DFT results

| compound | symmetry | system | method | remark | result | expt. |
|---|---|---|---|---|---|---|
| Cd3Mg2Se4Te | R3m | - | DFT-PBEsol | - | elastic stiffness constant C33 74.28 GPa; elastic stiffness constant C44 12.45 GPa; Poisson's ratio (Hill) 0.359; polycrystalline P-wave velocity 3.714 km/s; aggregate shear-wave velocity VS 1.741 km/s; Debye characteristic temperature from elastic data 190.8 K | - |
| CrPdPtRh | P4mm | - | PET-OMat-S (machine-learned potential) | - | formation energy -0.15 eV per atom | - |
| GeMn2SiY | I4mm | - | DFT (LDA) | - | average DOS within approximately ±0.2 eV of the Fermi level 0.545 states/eV per atom; electron spin polarization in an energy window around EF 2.04 %; maximum local spin moment 1.651 μB; E_MCA (positive: easy axis, negative: easy plane) 0.192 meV atom⁻¹; MAE per unit volume (positive for easy-axis anisotropy) 2.037 MJ/m³; mL (most magnetic element) 0.048 μB | - |
| Ni9InSn2 | P4/mmm | - | DFT-PBEsol | - | mean atomic volume 12.5 Å3/atom | - |
| thoreaulite (O6SnTa2) | - | - | DD-r²SCANH | - | computed Eg^dir 3.610 eV | - |
| Al3GaP4S12Se4 | P1 | - | DFT-r2SCAN | - | CBM effective mass 0.83 mₑ | - |
| N10Ta3V3 | Amm2 | -0.5% biaxial strain parallel to (001) | DFT-r2SCAN | - | computed band gap 0.67 eV | - |
| Sr3Li2Zn2Sb4 | P-3m1 | - | SOGGA | without LO-TO splitting | highest Γ-point phonon frequency 415 1/cm | - |
| 1T-niobium ditelluride | P-3m1 | -1.6% uniaxial strain parallel to [11-20] | optB88-vdW | - | mean atomic volume 28.5 Å3/atom | unstrained NbTe2 (C2/m): volume = 26.20 Å³/atom (diffraction) |
| Sr2HfNbO6 | P4/mmm | - | DFT-PBEsol | - | formation energy -3.20 eV per atom | - |
| Co3NbV2 | P4/mmm | - | HSEsol | doubtful: it relaxed to a cell whose proportions differ from the given one's by over 8% | aggregate shear-wave velocity VS 3.613 km/s; Debye characteristic temperature from elastic data 513.3 K | - |
| CaO6PRaSc | F-43m | - | DFT-HSE06 | - | mean atomic volume 11.6 Å3/atom | - |